Simulation summary

crystal	symmetry	case	measured	theory	remark	cell volume per atom [Å3/atom]
Cu4Sb	I4/m	-	-	DFT (LDA)	-	13.2
strontium gold phosphide SrAuP	P-6m2	-	-	DFT-PBEsol	-	22.5
inverse perovskite SnSr3O	-	under biaxial strain of +1.2% in the (001) plane	-	r2SCAN+SOC	-	27.7
intermetallic AuIn2	Fm-3m	-0.8% strain applied along the [111] axis	unstrained AuIn2 (Fm-3m): volume 22.91 Å³/atom (diffraction)	hybrid DFT (HSE06)	-	23.7
zirconium titanium boride ZrTiB4	P6/mmm	superlattice period 1 + 1	-	DFT-PBEsol	-	9.2
Sn2HfGeO8	Cmm2	-	-	DFT-PBEsol	-	11.6
beryllium zinc telluride BeZn5Te6	P3m1	-	-	DFT (r2SCAN)	-	27.6
barium nickel oxide BaNiO3	P63mc	-	volume 13.20 Å³/atom (diffraction)	PET-OMat-S (machine-learned potential)	-	13.6
Ba3OS2	P-3m1	-	-	MS0	-	28.7
IrRh3	Cmmm	-	-	DFT (r2SCAN)	-	13.8
intermetallic GdNi4Sn	Cmmm	-	-	DFT (r2SCAN)	-	15.1
Sc3HfN4	Cmmm	-	-	hybrid DFT (HSE06)	-	11.3
ilmenite NbNaO3	-	under biaxial strain of +1% in the (0001) plane	unstrained NbNaO3 (R-3): volume 12.83 Å³/atom (diffraction)	DFT-PBEsol	-	13.0
copper zinc nitride Cu6Zn2N	Fm-3m	-	-	HISS	-	12.0
GaIn6PAs6	R3m	-	-	DFT (r2SCAN)	-	27.3
lutetium vanadium oxide LuVO4	Cmcm	-	LuVO4 (I41/amd): volume 12.80 Å³/atom (298 K, diffraction)	DFT (r2SCAN)	-	14.3
magnesium zinc selenide Mg3ZnSe4	R-3m	-	-	DFT (LDA)	-	19.6
intermetallic Al2In	C2/m	-	-	optPBE-vdW	-	21.2
beryllium zinc tin nitride BeZnSn2N4	I-4	-	-	DFT (r2SCAN)	-	12.2
Zn2GeO4	Cmmm	-	Zn2GeO4 (R-3): volume 13.41 Å³/atom (diffraction)	r2SCAN-L	-	10.6
intermetallic HfRh6Ga	P4/mmm	-	-	DFT (r2SCAN)	-	14.4
Si3Se4	Pbam	+0.8% strain applied along the [010] axis	-	DFT-PBEsol	doubtful: it relaxed to a cell whose proportions differ from the given one's by over 8%	20.6
intermetallic MnFe2Al3	P4/mmm	-	-	SOGGA	-	11.8
ZnAgCuGeS4	I-4	-	-	PBEsol+D3(BJ)	-	19.1